First-principles data

Formula  Symmetry  Case  Theory  Remark  Result  experiment
cubic perovskite BTO  -  under uniaxial strain of +2% in the [001] direction  PBEsol+U  -  mean electron effective mass 0.62 electron masses  unstrained BaTiO3 (phase not stated): electron mass = 10 m_e (smallest effective mass, slightly oxygen-deficient)
rock-salt RbI  Fm-3m  -  DFT (PBE)  without LO-TO splitting  highest zone-center phonon frequency 65 cm⁻¹  RbI (Fm-3m): highest zone-centre phonon = 76 cm⁻¹ (film, far-infrared transmission)